First-principles data

1. tetragonal PbZnSTe [I-4m2, no. 119], at the lattice parameters of PbCdSTe: r2SCAN+rVV10 DOS within ~0.2 eV of EF 0.063 states/eV per atom
2. tetragonal ordered In0.75Ga0.25As0.75P0.25 [P4/mmm, no. 123], under biaxial strain of +1.2% in the (001) plane: r²SCAN volume per atom 21.9 Å^3/atom
3. tetragonal FeCo4In5 [P4/mmm, no. 123]: SevenNet-l3i5 (machine-learned potential) lowest zone-center optical phonon frequency (negative if imaginary) 48.70 cm-1
4. orthorhombic CuAg5 [Cmmm, no. 65], under biaxial strain of +3% in the (001) plane: GGA-PBEsol (remark: doubtful: the k-mesh, or the interpolation on it, may be too coarse) DOS within ~0.2 eV of EF 0.263 states/eV per atom
5. TiSiSe [P4/nmm]: r²SCAN (remark: doubtful: it relaxed to a cell whose proportions differ from the given one's by over 8%) computed band-gap energy 0.00 eV
6. TiRh4Zn2Ge [P4/mmm], +2% biaxial strain in the (001) plane: PET-MAD-S 1.6 (machine-learned potential) volume per atom 14.0 Å^3/atom
7. K2CuCl3 [I4/mmm]: SCAN E_f -1.54 eV per atom
8. tetragonal Pt9AuSn2 [P4/mmm, no. 123], under biaxial strain of +2% in the (001) plane: HSE DOS within ~0.4 eV of EF 0.638 states/eV per atom, mean biaxial stress (tension positive) 2.429 GPa
9. rhombohedral nickel titanium oxide (NiTiO3) [R32, no. 155], R32 ordering, 12% unlike pairs: rigid-ion Morse (force field) relative energy vs. the R32 ordering with 88% heteroatomic pairs 174.7 meV per atom
10. tetragonal Sc2CoAl4Ge2 [I4/mmm, no. 139]: r²SCAN a 4.013 Å, c lattice constant 18.77 Å, ρ 4.416 g/cc, mean distance to the closest neighbouring atom 2.546 Å, shortest Ge–X distance (X in the first shell) 2.751 Å, longest Ge–neighbour distance in the first coordination sphere 2.852 Å
11. hexagonal RbKLiSb [P-6m2, no. 187]: revTPSS average electron effective mass 0.16 m_0
12. tetragonal Ca2MgSi2Se7 [P-42_1m, no. 113]: GGA-PBEsol median optical transition energy 5.276 eV
13. MgTiBr6 [R-3]: r²SCAN volume per atom 27.3 Å^3/atom
14. cubic Ba3IrO6 [Fm-3m, no. 225]: vdW-DF-C09 (remark: doubtful: it includes the strain energy of another functional's geometry) E_f -2.29 eV per atom
15. Ga2Si2S5O [Cm]: GGA-PBEsol (remark: doubtful) hole eff. mass (directional harmonic avg.) 0.760 m_0
16. orthorhombic W3Mo4 [Fmm2, no. 42], at 6 GPa: GGA-PBEsol computed band-gap energy 0.00 eV
17. tetragonal CoPtPd2 [I-4m2, no. 119]: HSE (remark: doubtful: the run may have ended in a false, metastable or unconverged electronic or spin state) DOS within ~0.2 eV of EF 0.667 states/eV per atom, electron spin polarization in an energy window around EF -48.45 %
18. cubic LiVPtZn [F-43m, no. 216], at the lattice parameters of LiNbPtZn: HSE12s computed direct band gap 0.624 eV
19. rhombohedral calcium tin oxide (CaSnO3) [R-3, no. 148], +0.75% shear deformation between [0001] and [1-100]: GGA-PBEsol computed band-gap energy 3.03 eV [experiment: unstrained CaSnO3 (R-3): band gap = 4.4 eV (powder, optical absorption)]
20. orthorhombic TaRh5 [Cmmm, no. 65], under biaxial strain of +1% in the (010) plane: HSE DOS within ~0.2 eV of EF 0.494 states/eV per atom, strain energy Es 3.926 meV per atom, mean biaxial stress (tension positive) 4.381 GPa
21. 1T-niobium(IV) selenide, +2.4% uniaxial strain parallel to [11-20]: r2SCAN+D3(BJ) a 3.491 Å, c lattice constant 6.210 Å, ρ 6.269 g/cc, mean distance to the closest neighbouring atom 2.597 Å, shortest Nb–X distance (X in the first shell) 2.597 Å, longest Nb–neighbour distance in the first coordination sphere 2.609 Å [experiment: unstrained NbSe2 (1T, P-3m1): a = 3.53, c = 6.29 Å; unstrained NbSe2 (4H): density = 6.46 g/cm³]
22. Sr4CaZn [P4/mmm]: PET-OMAD-S (machine-learned potential) C44 12.59 GPa, Poisson's ratio (Voigt–Reuss–Hill average) 0.227, longitudinal wave speed cL in a polycrystal 3.129 km/s, isotropic aggregate VS 1.861 km/s, Debye temperature ΘD from the average sound velocity 177.1 K
23. tetragonal CrPt2Ga [P4/mmm, no. 123]: PET-OMat-S (machine-learned potential) bulk modulus B0 166 GPa
24. monoclinic NbMoCo [Cm, no. 8], at 5 GPa: HSE computed band-gap energy 0.00 eV